DFT results

As measured, unstrained Ni2CuSn (Fm-3m) has a volume of 13.05 Å³/atom (diffraction). When Ni2CuSn [P3m1] (-3% biaxial strain in the (0001) plane) is calculated with DFT-PBE, the volume is 13.0 Å³/atom.

When a free-standing 2D crystal of HfNbSeSTe2 (uniaxially strained in-plane by +2.4%, normal to a shortest lattice vector) is calculated with DFT (LDA), the work function is 5.02 eV.

We ran SevenNet-0 (machine-learned potential) on NbTi3O8 [C222] (remark: without LO-TO splitting) and found that its highest zone-center phonon frequency is 664 cm-1.

We ran DFT-PBEsol on IrPd2NiGe2 [P-4m2] and found that its density of states within about 0.2 eV of the Fermi level is 0.390 states/eV per atom.

We ran DFT-PBE on Al2InN3 [P-3m1] (biaxially strained by +2% in the (0001) plane) and found that its volume is 10.3 Å³/atom.

When Sn3Zn5Se7Te [Pm] is calculated with rev-vdW-DF2, the mean distance from the Zn site to its first shell of neighbours is 2.555 Å.

When InLiO [P4/mmm] (biaxially strained by +1.5% in the (110) plane) is calculated with DFT-PBEsol, the density of states within about 0.2 eV of the Fermi level is 0.157 states/eV per atom, the energy relative to the unstrained cell is 2.309 meV/atom and the mean in-plane stress, positive in tension is 2.092 GPa.

When Li2SbNbO6 [R-3] (uniaxially strained by +1% along [11-20]) is calculated with DFT-PBEsol (remark: doubtful), the mean electron effective mass is 0.72 m_e.

We ran MACE-MPA-0 (machine-learned potential) on GaBNAs [P3m1] and found that its elastic constant C44 is 39.76 GPa.

We ran DFT-PBE on PtAgCuCo [Pmmm] and found that its volume is 14.3 Å³/atom.

Experiment gives CuGaS2 (I-42d) a volume of 18.72 Å³/atom (diffraction). When CuGaS2 [P3m1] is calculated with PBE+D3, the volume is 19.1 Å³/atom.

When Ti3VSi2Ge2 [Pmmm] (at 8 GPa) is calculated with DFT-PBE, the volume is 14.2 Å³/atom.